Calculated properties

- SnZnTe2, ultrathin sheet, -1.5% biaxial strain in its plane: PBE me* 0.33 m_e
- Ga2PSb (P3m1): PBE D_calc 4.802 g cm⁻³, avg. NN distance rNN 2.470 Å, a 4.132 Å, c 6.835 Å, Ga-site bond length averaged over the 4 nearest neighbours 2.545 Å
- Y4MgZnS8 (F-43m), +1.5% uniaxial strain along [111]: r2SCAN strain energy 1.457 meV/atom, longitudinal stress in uniaxial tension (+) or compression (−) 1.326 GPa
- CsLaNF (R3m), -3% uniaxial strain along [11-20]: SCAN calculated direct band gap 1.655 eV
- Ga8Se7S (P3m1), at 1 GPa: PBE0@PBE calculated energy band gap 2.1 eV
- PbCdSe2 (Cm): rev-vdW-DF2 ΔEf -0.4 eV atom⁻¹
- MgSn3O4 (P4mm), at 1.5 GPa: SCAN mh* (harmonic average over directions) 1.021 m_e
- MoCrC2Se2 (P2/m): PBEsol atomic volume 14 A^3/atom
- Ga2STe2, ultrathin sheet: HSE03 calculated energy band gap 0.0 eV
- Hf2ZrTiO8 (Pm), -2.4% biaxial strain in the (001) plane: PET-MAD-S 1.6 (machine-learned potential) atomic volume 11 A^3/atom
- Fe7Pt (Cmmm): PBE net magnetic moment μ 2.3 μ_B/atom
- hexagonal CsMgCl3 (P6_3/mmc), -4.5% biaxial strain in the (0001) plane: HSE06 calculated energy band gap 6.7 eV; vs expt.: unstrained CsMgCl3 (P63/mmc): band gap 8.5 eV
- orthorhombic NiGe, +1.5% shear strain between [001] and [100]: SevenNet-0 (machine-learned potential) strain energy 0.534 meV/atom, shear stress τ 0.837 GPa
- ZnCNi3 (Pm-3m): PBE atomic volume 11 A^3/atom
- InPS4 (I-4): PBE (remark: without LO-TO splitting) maximum zone-center phonon frequency (no LO-TO splitting) 525 cm^-1
- In2PAs (R-3m): GFN1-xTB (tight binding) (remark: without LO-TO splitting) maximum zone-center phonon frequency (no LO-TO splitting) 283 cm^-1
- In2TeSe (R3m): PET-OMAD-S+D3(BJ) (machine-learned potential) elastic modulus C44 13.18 GPa, Poisson's ratio from the Hill-averaged bulk and shear moduli 0.300
- cotunnite-type BaH2: PBEsol a 6.632 Å, lattice constant b 4.110 Å, c 7.702 Å, D_calc 4.408 g cm⁻³, avg. NN distance rNN 2.625 Å, shortest Ba–neighbor distance in the first coordination shell 2.550 Å; vs expt.: a = 6.782, b = 4.16, c = 7.843 Å (orthorhombic cotunnite-type, 298 K, Pnma setting, neutron powder diffraction, on the paper's own axes), density 4.16 g/cm³
- Ag3AuCu2Sn2 (Pm), +3% biaxial strain in the (010) plane: PET-MAD-S 1.6 (machine-learned potential) atomic volume 18 A^3/atom
- Hf3ZrO8 (P-4m2): GLLB-SC calculated energy band gap 7.5 eV
- Nb2CSi (Pmmn): PET-OMAD-S (machine-learned potential) ΔEf -0.4 eV atom⁻¹
- SnSiS2Se2 (P2/m): LDA (remark: doubtful: it includes the strain energy of another functional's geometry) ΔEf -0.4 eV atom⁻¹
- Ge3As4 (I-43d), +0.8% biaxial strain in the (001) plane: SevenNet-l3i5+D3(BJ) (machine-learned potential) (remark: without LO-TO splitting) maximum zone-center phonon frequency (no LO-TO splitting) 235 cm^-1
- GeCSi2O8 (P3): PBEsol calculated direct band gap 4.110 eV